Calculated properties

Task: estimate the HSE06@PBE result for ordered Ga<sub>0.75</sub>Al<sub>0.25</sub>As (Pmm2).
Answer: calculated band gap 1.57 eV
When Ga0.75Al0.25As (alloy, F-43m) is measured, the band gap is 1.81 eV (film, 300 K, direct, reflectivity).

Task: estimate the HSE06@PBE result for PbSi4C7 (P-6) (+1.5% uniaxial strain along [1-100]).
Answer: calculated band gap 0.68 eV

Task: estimate the HSE06@PBE result for Hf<sub>3</sub>S<sub>4</sub>Se<sub>2</sub> (P3m1).
Answer: calculated band gap 1.31 eV

Task: estimate the rev-vdW-DF2 result for TaHf<sub>2</sub>C<sub>2</sub>Si (P3m1).
Answer: calculated band gap 0.00 eV

Q: What does HSE06 give for ordered CdS<sub>0.5</sub>Se<sub>0.5</sub> (P-6m2) (+1.2% biaxial strain in the (0001) plane)?
A: The calculated band gap is 0.65 eV.

Task: estimate the GW (G₀W₀@PBE) result for cubic Ag<sub>2</sub>O (remark: doubtful: the k-mesh, or the interpolation on it, may be too coarse).
Answer: calculated band gap 1.10 eV
Measurements on it find a band gap of 1.2 eV (300 K).

Task: estimate the revPBE result for CsTiBr<sub>3</sub> (P6<sub>3</sub>/mmc) (+3% uniaxial strain along [1-100]).
Answer: calculated band gap 0.00 eV

Task: estimate the HSEsol result for ZnGeN2 (P3m1).
Answer: calculated band gap 0.51 eV
Experimentally, ZnGeN2 (Pna21) has a band gap of 3.2 eV (powder, diffuse reflectance at room temperature).

Q: What does PBE+SOC give for Hf<sub>5</sub>NbN<sub>6</sub> (P-3m1)?
A: The calculated band gap is 0.00 eV.

Q: What does GLLB-SC give for CaTiO3 (P4mm)?
A: The calculated band gap is 4.40 eV.
In the lab, CaTiO3 (orthorhombic, Pnma) shows a band gap of 3.6 eV.

Q: What does PBE0 give for Sr<sub>6</sub>SnPbO<sub>2</sub> (P4/mmm) (P4/mmm order with 67% unlike pairs)?
A: The calculated band gap is 0.53 eV.

Q: What does PBEsol give for BaO (Fm-3m) (on the lattice of SrO)?
A: The calculated band gap is 0.77 eV.
When unstrained BaO (rocksalt, Fm-3m) is measured, the band gap is 4.0 eV.